NaCl-type tin monoselenide was studied in DFT (r2SCAN), where its V/N equals 27.2 A^3/atom. Experiment gives it a volume of 27.27 Å³/atom (diffraction).

Within PET-OMat-S (machine-learned potential), Ni12LiAl3 (space group P4/mmm) is found to have a V/N of 11.1 A^3/atom.

MnZn3 (space group #166) was studied in DFT (LDA) (remark: not the ground state; doubtful), where its V/N equals 12.2 A^3/atom. When MnZn3 (Pm-3m) is measured, the volume is 14.38 Å³/atom (diffraction).

Within DFT (PBEsol), MnO (space group P42/mmc) (remark: not the ground state) is found to have a mass per unit volume of 5.425 g/cm3, an average nearest-neighbour interatomic distance of 1.933 Å, a unit cell dimension a of 2.944 Å, a lattice parameter c of 5.010 Å and a mean bond length between the Mn site and its 4 nearest neighbours of 1.933 Å. Measurements on MnO (manganosite, Fm-3m) find a density of 5.364 g/cm³.

SrBaMn2O5 (space group Pmmm) was studied in DFT (PBEsol), where its mass per unit volume equals 5.982 g/cm3, its average nearest-neighbour interatomic distance equals 2.085 Å, its unit cell dimension a equals 3.812 Å, its b-axis length equals 5.474 Å, its lattice parameter c equals 5.518 Å and its mean bond length between the Ba site and its 10 nearest neighbours equals 2.757 Å.

RuNbO4 (space group Cmmm) was studied in DFT (r2SCAN), where its electronic density of states near the Fermi level (within about 0.2 eV) equals 0.357 states/eV per atom, its spin polarization near EF equals -68.20 % and its largest single-site spin moment (m_max) equals 0.959 μ_B.

Within DFT (PBEsol), GaAlO3 (space group #8) (uniaxial ε_[001] = +2%, ε⊥ = 0) is found to have an average nearest-neighbour interatomic distance of 1.838 Å, a distance from gallium to the closest atom in its first coordination shell of 1.828 Å and a distance from Ga to its farthest first-shell neighbor of 2.062 Å.

Within revPBE, zinc germanium nitride (ZnGeN2) (space group #160) is found to have an E_form of 0.14 eV/atom.

Within DFT (PBE), InGa2Bi3 (space group I-4m2) (+1% biaxial strain in the (001) plane) is found to have a V/N of 36.0 A^3/atom.

RuRh (space group C2) (+0.5% biaxial strain in the (010) plane) was studied in DFT (PBEsol), where its electronic density of states near the Fermi level (within about 0.2 eV) equals 0.964 states/eV per atom, its strain energy equals 1.223 meV per atom and its ⟨σ∥⟩ (tension positive) equals 3.175 GPa.

Within DFT (r2SCAN), RuNbN2 (space group #156) (at p = 10 GPa) is found to have a unit cell dimension a of 3.529 Å, a lattice parameter c of 12.82 Å, a mass per unit volume of 7.995 g/cm3, an average nearest-neighbour interatomic distance of 2.059 Å and a mean bond length between the Ru site and its 5 nearest neighbours of 2.079 Å.

Within DFT (LDA), zirconium diselenide (ZrSe2) (space group #164) (at p = 3 GPa) is found to have a computed band gap of 0.00 eV. Measurements on ZrSe2 (1T, P-3m1) at ambient pressure find a band gap of 1.1 eV.

Within DFT (PBE), scandium antimonide (ScSb) (space group #225) (lattice fixed to that of ScAs) is found to have an average nearest-neighbour interatomic distance of 2.744 Å and a mean bond length between the Sb site and its 6 nearest neighbours of 2.744 Å.

TiNb3O8 (space group Immm) was studied in CHGNet 0.3.0 (machine-learned potential), where its V/N equals 11.9 A^3/atom.

Within r2SCAN+rVV10, AlB3N3P (space group #156) is found to have an electron band mass of 0.39 m0.

Within rev-vdW-DF2, W3MoTe8 (space group Pmm2) (+1.5% biaxial strain in the (010) plane) is found to have a distance from Mo to its farthest first-shell neighbor of 2.745 Å and an out-of-plane strain normal to (010) of -0.762 %.